DFT (PBEsol) predicts that Ga5PSb4 [R3m] (on the lattice of In5PSb4) has a wavenumber of the lowest-lying optical phonon at the Brillouin zone centre (negative if imaginary) of 33.22 cm^-1. DFT (PBEsol) predicts that Pd2InTi [P4/mmm] has a near-Fermi-level density of states (DOS, window half-width ≈ 0.2 eV) of 0.605 states/eV per atom and an average electron speed at the Fermi level of 3.331 10⁵ m/s. rev-vdW-DF2 gives silicon phosphide [P-3m1] (-0.5% biaxial strain in the (0001) plane) a calculated band gap of 0.21 eV. When unstrained SiP (Cmc21) is measured, the band gap is 1.71 eV. PET-OMat-S (machine-learned potential) gives SnNiLa2 [R3m] an incompressibility of 24 GPa. hybrid DFT (HSE06) gives FeSr2O2F2 [I4/mmm] (-3.6% uniaxial strain along [110]) a total magnetic moment per atom of 0.57 μB per atom. PET-OMat-S (machine-learned potential) gives chalcostibite CuSbS2 [Pnma] (+1.2% uniaxial strain along [100]) an elastic strain energy of 0.763 meV per atom and a uniaxial stress σ (positive in tension) of 0.933 GPa. DFT (r2SCAN) predicts that InGa4AsSb4 [R3m] has a ΔEf of -0.23 eV/atom. TM gives MoCrSi4C6 [P3m1] an atomic volume of 10.8 Å³/atom. DFT (PBEsol) predicts that WSrBa2O6 [I4/m] has a me* of 0.79 mₑ. hybrid DFT (HSE06) gives CdAg2GeS4 [I-42m] a wavenumber of the lowest-lying optical phonon at the Brillouin zone centre (negative if imaginary) of 41.69 cm^-1. HSEsol predicts that TlSbTeO6 [P312] (+2% biaxial strain in the (0001) plane) has a calculated minimum direct energy gap of 2.693 eV. hybrid DFT (HSE06) predicts that Zn5MgS2Te4 [P3m1] has an atomic volume of 26.6 Å³/atom.